First-principles data

[r2SCAN+rVV10] KTaVCl7 (P42/mmc): mean atomic volume = 23.7 Å³ per atom
[r2SCAN+rVV10] BaPbAu₂Se₄ (I222, no. 23): mean atomic volume = 29.2 Å³ per atom
[r2SCAN+U] Cs₃CoFeO₅ (Ama2, no. 40): mean atomic volume = 21.8 Å³ per atom
[DFT-r2SCAN] W2TcBe3 (P63/mmc): mean atomic volume = 11.8 Å³ per atom
[DFT-r2SCAN] Sr₂BiAlO₆ (R3̄, no. 148): mean atomic volume = 12.5 Å³ per atom
[r2SCAN+rVV10] black orthorhombic CsPbI₃: mean atomic volume = 47.0 Å³ per atom; vs lab value: volume = 44.51 Å³/atom (295 K, diffraction)
[DFT-r2SCAN] CaCN₂ (P3₁21, no. 152): mean atomic volume = 14.2 Å³ per atom; vs lab value: CaCN2 (R-3m): volume = 14.54 Å³/atom (diffraction)
[DFT-r2SCAN] KNi₂As₂ (I4/mmm, no. 139): mean atomic volume = 20.1 Å³ per atom
[r2SCAN+rVV10] HgB2O3 (P-1): mean atomic volume = 13.2 Å³ per atom
[DFT-r2SCAN] Si (P2/m, no. 10): mean atomic volume = 22.4 Å³ per atom; vs lab value: Si (Fd-3m): volume = 20.02 Å³/atom (298 K, diffraction)
[DFT-r2SCAN] CaSnF₆ (R3̄, no. 148): mean atomic volume = 17.1 Å³ per atom
[DFT-PBE] FeSb₂O₆ (P4₂/mnm, no. 136): mean atomic volume = 12.0 Å³ per atom
[r2SCAN+U+rVV10] V₂O₃F (Imma, no. 74): mean atomic volume = 10.4 Å³ per atom
[DFT-r2SCAN] TmMg2Ir4B (P2/m): mean atomic volume = 14.5 Å³ per atom
[r2SCAN+D3] MgHfS₃ (R3̄, no. 148): mean atomic volume = 20.5 Å³ per atom
[DFT-r2SCAN] Zr2NbC (P63/mmc): mean atomic volume = 17.5 Å³ per atom
[optB86b-vdW] AcCl₂F (P6₃/mmc, no. 194): mean atomic volume = 25.0 Å³ per atom
[DFT-r2SCAN] Li₈Sb₂O₈(O₂) (P1̄, no. 2): mean atomic volume = 9.5 Å³ per atom
[DFT-r2SCAN] InVMoO7 (R3m): mean atomic volume = 21.1 Å³ per atom
[DFT-HSE06] MgFe2O4 (Cmcm): mean atomic volume = 9.7 Å³ per atom; vs lab value: MgFe2O4 (P4122): volume = 9.98 Å³/atom (diffraction)
[DFT-r2SCAN] Mn2Co3Ni9P7 (P-6): mean atomic volume = 11.3 Å³ per atom
[DFT-PBE] VRe₃ (Ama2, no. 40), nonmagnetic calculation: mean atomic volume = 14.7 Å³ per atom
[DFT (LDA)] Pd2TlSb (P-6m2): mean atomic volume = 19.8 Å³ per atom
[r2SCAN+rVV10] Cu₂ZnTe₃ (Imm2, no. 44): mean atomic volume = 25.6 Å³ per atom